Calculated properties

compound & space group & system & theory & remark & calculated direct band gap [eV] & measured \\
\hline
rhombohedral PbHgSeTe & R3m, No. 160 & - & PBEsol+D3(BJ) & - & 0.404 & - \\
rhombohedral SiGe & R3m, No. 160 & - & hybrid DFT (HSE06) & - & 1.554 & - \\
2H-SnS$_2$ & P-3m1, No. 164 & -1% uniaxial strain along [1-100] & hybrid DFT (HSE06) & - & 2.506 & unstrained SnS2 (CdI2 type, P-3m1): smallest direct gap = 2.88 eV (single crystal, forbidden direct transitions, optical absorption) \\
orthorhombic MgHg$_3$S$_2$Se$_2$ & Amm2, No. 38 & - & DFT (LDA) & doubtful: the gap is so narrow that the bands may be crossed or inverted & 0.144 & - \\
RbCl & Pm-3m & +1% biaxial strain in the (110) plane, other dimensions held & GLLB-SC & - & 9.428 & unstrained RbCl (rocksalt, Fm-3m): band gap = 8.2 eV (80 K, direct, Γ15(3/2)-Γ1 interband threshold, optical absorption) \\
monoclinic Ga$_2$AlN$_3$ & Cm, No. 8 & -1.5% biaxial strain in the (001) plane & DFT (PBEsol) & - & 2.618 & Ga2AlN3 (alloy, P63mc): band gap = 4.09 eV (film, photoluminescence peak) \\
monoclinic SnSSe & C2/m, No. 12 & -2% uniaxial strain along [010] & PBEsol0 & - & 2.360 & - \\
Li4TeSeO8 & Amm2 & +1.5% biaxial strain in the (001) plane & HSE06@PBE & - & 4.488 & - \\
ScLuSe3 & R-3c & - & DFT (PBEsol) & - & 0.987 & - \\
orthorhombic BaPbTi$_2$O$_6$ & Amm2, No. 38 & - & SCAN & - & 2.853 & - \\
hexagonal RbI & P6$_3$/mmc, No. 194 & at 1 GPa, started as P63/mmc & GW (G0W0@PBE) & - & 5.869 & RbI (rocksalt, Fm-3m) at ambient pressure: band gap = 6.1 eV \\
trigonal InAlN$_2$ & P3m1, No. 156 & +1% uniaxial strain along [0001], other dimensions held & GW (G0W0@PBE) & - & 1.777 & Al0.5In0.5N (alloy, wurtzite, P63mc): optical gap = 2.56 eV (film, sputtered on sapphire, degenerate n-type 10^20-10^21 cm-3, Burstein-Moss shifted) \\